Computed values

| Crystal | Space group | Functional | Remark | Result | observed |
|---|---|---|---|---|---|
| BeMg<sub>3</sub>S<sub>4</sub> | P-43m, no. 215 | DFT (PBEsol) | - | shear modulus (Hill average) 24.36 GPa; Young's modulus (Hill average) 65.10 GPa; elastic constant C11 86.27 GPa; elastic constant C12 56.26 GPa; elastic constant C44 33.71 GPa; highest zone-centre vibration of the computed cell 478.0 cm⁻¹ | - |
| Ca<sub>2</sub>FeO<sub>3</sub> | Immm, no. 71 | r2SCAN meta-GGA | doubtful | shear modulus (Hill average) 64.01 GPa; Young's modulus (Hill average) 157.9 GPa; largest spin moment on one atom 3.432 μB; Poisson's ratio (Hill average) 0.234; longitudinal speed of sound in a polycrystal 6.803 km/s; transverse speed of sound in a polycrystal 4.010 km/s | - |
| BaCu2O3 | Cmmm | MACE-MPA-0 (machine-learned potential) | - | shear modulus (Hill average) 42.86 GPa; Young's modulus (Hill average) 109.9 GPa; Poisson's ratio (Hill average) 0.282; longitudinal speed of sound in a polycrystal 5.035 km/s; transverse speed of sound in a polycrystal 2.775 km/s; elastic Debye temperature 369.0 K | - |
| NaLaAuBi | F-43m, no. 216 | DFT (PBEsol) | - | shear modulus (Hill average) 19.26 GPa; Young's modulus (Hill average) 51.31 GPa; elastic constant C11 81.22 GPa; elastic constant C12 35.84 GPa; elastic constant C44 17.26 GPa | - |
| LaHTeSe | Pm | PET-MAD-S 1.6+D3(BJ) (machine-learned potential) | - | shear modulus (Hill average) 17.06 GPa; Young's modulus (Hill average) 44.80 GPa; Poisson's ratio (Hill average) 0.313 | - |
| Mg<sub>2</sub>ScZn<sub>6</sub> | P6/mmm, no. 191 | SevenNet-l3i5 (machine-learned potential) | - | shear modulus (Hill average) 18.44 GPa; Young's modulus (Hill average) 50.31 GPa; elastic constant C11 107.0 GPa; elastic constant C12 62.86 GPa; elastic constant C13 38.01 GPa; elastic constant C33 80.02 GPa | - |
| B3 aluminum arsenide | - | DFT-LDA | - | shear modulus (Hill average) 41.19 GPa; Young's modulus (Hill average) 104.6 GPa; elastic constant C11 112.8 GPa; elastic constant C12 57.10 GPa; elastic constant C44 53.58 GPa | shear modulus = 44 GPa, Young's modulus = 116 GPa, C11 = 120.5 GPa (cubic, 298 K), C12 = 57.2 GPa (zinc blende, 300 K), C44 = 57.2 GPa (zinc blende, 300 K) |
| Ti4InC2Se | P-6m2 | SevenNet-l3i5 (machine-learned potential) | - | shear modulus (Hill average) 68.13 GPa; Young's modulus (Hill average) 175.8 GPa; elastic constant C11 237.7 GPa; elastic constant C12 92.06 GPa; elastic constant C13 87.30 GPa; elastic constant C33 250.9 GPa | - |
| TaVN | P31m, no. 157 | MACE-MPA-0 (machine-learned potential) | - | shear modulus (Hill average) 89.21 GPa; Young's modulus (Hill average) 239.2 GPa; elastic constant C11 361.2 GPa; elastic constant C12 182.9 GPa; elastic constant C13 191.1 GPa; elastic constant C33 401.4 GPa | - |
| Pb4SSe2Te | R3m | DFT (PBEsol) | - | shear modulus (Hill average) 29.74 GPa; Young's modulus (Hill average) 75.11 GPa; elastic constant C11 90.86 GPa; elastic constant C12 27.02 GPa; elastic constant C13 41.14 GPa | - |
| CuInS2 | Pmn21 | PET-OMAD-S (machine-learned potential) | - | shear modulus (Hill average) 22.38 GPa; Young's modulus (Hill average) 60.47 GPa; Poisson's ratio (Hill average) 0.351; longitudinal speed of sound in a polycrystal 4.496 km/s; transverse speed of sound in a polycrystal 2.153 km/s; elastic Debye temperature 261.9 K | CuInS2 (chalcopyrite, I-42d): Debye temperature = 264 K |
| NiAg4 | I4/m | PET-OMat-S (machine-learned potential) | - | shear modulus (Hill average) 24.51 GPa; Young's modulus (Hill average) 68.05 GPa; elastic constant C11 129.0 GPa; elastic constant C12 79.09 GPa; elastic constant C13 95.80 GPa; elastic constant C33 114.8 GPa | - |
| KSbTe<sub>2</sub> | C2/c, no. 15 | DFT (PBEsol) | - | shear modulus (Hill average) 5.47 GPa; Young's modulus (Hill average) 14.23 GPa; Poisson's ratio (Hill average) 0.301; longitudinal speed of sound in a polycrystal 2.065 km/s; transverse speed of sound in a polycrystal 1.101 km/s | - |
| Cd<sub>4</sub>SnTe<sub>5</sub> | I4/mmm, no. 139 | PET-OMat-S (machine-learned potential) | - | shear modulus (Hill average) 20.38 GPa; Young's modulus (Hill average) 52.92 GPa; elastic constant C11 68.22 GPa; elastic constant C12 34.20 GPa; elastic constant C13 27.42 GPa; elastic constant C33 78.41 GPa | - |
| Y<sub>2</sub>LuAlS<sub>6</sub> | R3, no. 146 | MACE-MPA-0+D3(BJ) (machine-learned potential) | - | shear modulus (Hill average) 29.34 GPa; Young's modulus (Hill average) 78.55 GPa; elastic constant C11 127.6 GPa; elastic constant C12 76.82 GPa; elastic constant C13 58.74 GPa; elastic constant C33 98.76 GPa | - |
| Ba<sub>3</sub>CaS<sub>4</sub> | P4/mmm, no. 123 | PET-OMAD-S+D3(BJ) (machine-learned potential) | - | shear modulus (Hill average) 27.32 GPa; Young's modulus (Hill average) 69.59 GPa; elastic constant C11 85.35 GPa; elastic constant C12 52.63 GPa; elastic constant C13 15.33 GPa; elastic constant C33 124.0 GPa | - |
| AgCoSe<sub>2</sub> | I-42d, no. 122 | MACE-MPA-0 (machine-learned potential) | - | shear modulus (Hill average) 9.10 GPa; Young's modulus (Hill average) 25.82 GPa; Poisson's ratio (Hill average) 0.419; longitudinal speed of sound in a polycrystal 3.321 km/s; transverse speed of sound in a polycrystal 1.240 km/s; elastic Debye temperature 147.8 K | - |
| MoZnAl<sub>2</sub> | I-4m2, no. 119 | SevenNet-0 (machine-learned potential) | - | shear modulus (Hill average) 22.19 GPa; Young's modulus (Hill average) 63.44 GPa; elastic constant C11 154.7 GPa; elastic constant C12 150.1 GPa; elastic constant C13 128.0 GPa; elastic constant C33 241.7 GPa | - |
| La<sub>4</sub>BiAsSb<sub>2</sub> | P2/m, no. 10 | PET-OMAD-S (machine-learned potential) | - | shear modulus (Hill average) 15.38 GPa; Young's modulus (Hill average) 41.90 GPa; Poisson's ratio (Hill average) 0.362; longitudinal speed of sound in a polycrystal 3.246 km/s; transverse speed of sound in a polycrystal 1.510 km/s; elastic Debye temperature 157.3 K | - |
| RbAgF<sub>5</sub> | C2/m, no. 12 | PET-MAD-S 1.6 (machine-learned potential) | - | shear modulus (Hill average) 15.07 GPa; Young's modulus (Hill average) 37.89 GPa; Poisson's ratio (Hill average) 0.257; longitudinal speed of sound in a polycrystal 3.274 km/s; transverse speed of sound in a polycrystal 1.872 km/s; elastic Debye temperature 246.3 K | - |
| ordered Cd₀.₂₅Hg₀.₇₅S₀.₂₅Se₀.₂₅Te₀.₅ | Cm | DFT (PBEsol) | - | shear modulus (Hill average) 12.78 GPa; Young's modulus (Hill average) 35.16 GPa; highest zone-centre vibration of the computed cell 242.1 cm⁻¹; energy of mixing from Cd4SSeTe2 and Hg4SSeTe2 in the P-42m structure 2.395 meV/atom; Poisson's ratio (Hill average) 0.375; longitudinal speed of sound in a polycrystal 2.952 km/s | - |
| Ca<sub>4</sub>Sn<sub>2</sub>Se<sub>7</sub>S | Pm, no. 6 | DFT (PBEsol) | - | shear modulus (Hill average) 25.68 GPa; Young's modulus (Hill average) 65.82 GPa; highest zone-centre vibration of the computed cell 279.0 cm⁻¹; energy of mixing from Ca2SnS4 and Ca2SnSe4 in the Pbam structure -4.235 meV/atom; Poisson's ratio (Hill average) 0.281; longitudinal speed of sound in a polycrystal 4.261 km/s | - |
| Hf<sub>2</sub>SnSiO<sub>8</sub> | I-4m2, no. 119 | MACE-MPA-0 (machine-learned potential) | - | shear modulus (Hill average) 52.60 GPa; Young's modulus (Hill average) 145.0 GPa; highest zone-centre vibration of the computed cell 918.3 cm⁻¹; Poisson's ratio (Hill average) 0.378; longitudinal speed of sound in a polycrystal 6.142 km/s; transverse speed of sound in a polycrystal 2.718 km/s | - |
| wolframite-type gallium niobate | - | SevenNet-l3i5 (machine-learned potential) | - | shear modulus (Hill average) 62.09 GPa; Young's modulus (Hill average) 167.5 GPa; Poisson's ratio (Hill average) 0.349; longitudinal speed of sound in a polycrystal 6.879 km/s; transverse speed of sound in a polycrystal 3.314 km/s; elastic Debye temperature 497.3 K | - |
| PtRh<sub>2</sub> | Cmcm, no. 63 | PET-OMAD-S (machine-learned potential) | - | shear modulus (Hill average) 108.2 GPa; Young's modulus (Hill average) 288.5 GPa; Poisson's ratio (Hill average) 0.333; longitudinal speed of sound in a polycrystal 5.216 km/s; transverse speed of sound in a polycrystal 2.612 km/s; elastic Debye temperature 362.0 K | - |
| Cd2LaZn3 | P6/mmm | PET-OMat-S (machine-learned potential) | - | shear modulus (Hill average) 27.99 GPa; Young's modulus (Hill average) 72.59 GPa; elastic constant C11 94.32 GPa; elastic constant C12 47.33 GPa; elastic constant C13 38.56 GPa; elastic constant C33 98.19 GPa | - |
| nickel monoaluminide | Pmmn, no. 59 | PET-OMAD-S (machine-learned potential) | - | shear modulus (Hill average) 61.96 GPa; Young's modulus (Hill average) 163.8 GPa; energy relative to the CsCl type structure 48.12 meV/atom; Poisson's ratio (Hill average) 0.322; longitudinal speed of sound in a polycrystal 6.278 km/s; transverse speed of sound in a polycrystal 3.218 km/s | NiAl (Pm-3m): shear modulus = 76 GPa, Young's modulus = 188 GPa, Poisson's ratio = 0.313 (298 K) |
| LiNaAlGaS<sub>4</sub> | I-4, no. 82 | PET-OMat-S (machine-learned potential) | - | shear modulus (Hill average) 16.40 GPa; Young's modulus (Hill average) 43.33 GPa; elastic constant C11 66.59 GPa; elastic constant C12 27.40 GPa; elastic constant C13 34.78 GPa; elastic constant C33 42.45 GPa | - |
| Mg<sub>2</sub>AgZn<sub>3</sub> | R-3m, no. 166 | PET-OMat-S (machine-learned potential) | - | shear modulus (Hill average) 35.28 GPa; Young's modulus (Hill average) 90.20 GPa; elastic constant C11 114.6 GPa; elastic constant C12 41.04 GPa; elastic constant C13 44.45 GPa; elastic constant C33 121.9 GPa | - |
| Hg<sub>2</sub>At<sub>3</sub>Br | Cm, no. 8 | PET-MAD-S 1.6+D3(BJ) (machine-learned potential) | - | shear modulus (Hill average) 4.46 GPa; Young's modulus (Hill average) 11.28 GPa; highest zone-centre vibration of the computed cell 208.5 cm⁻¹; energy of mixing from HgAt2 and HgBr2 in the Cmc21 structure 13.62 meV/atom; Poisson's ratio (Hill average) 0.265; longitudinal speed of sound in a polycrystal 1.349 km/s | - |
| Mg2Sc3AlO8 | R-3m | PET-MAD-S 1.6 (machine-learned potential) | - | shear modulus (Hill average) 84.55 GPa; Young's modulus (Hill average) 215.9 GPa; highest zone-centre vibration of the computed cell 661.3 cm⁻¹; energy of mixing from MgAl2O4 and MgSc2O4 in the Fd-3m structure 39.94 meV/atom; Poisson's ratio (Hill average) 0.277; longitudinal speed of sound in a polycrystal 8.786 km/s | - |
| HgZn3Se2Te2 | Pm | PET-OMat-S (machine-learned potential) | - | shear modulus (Hill average) 19.70 GPa; Young's modulus (Hill average) 51.54 GPa; Poisson's ratio (Hill average) 0.308; longitudinal speed of sound in a polycrystal 3.456 km/s; transverse speed of sound in a polycrystal 1.821 km/s; elastic Debye temperature 198.9 K | - |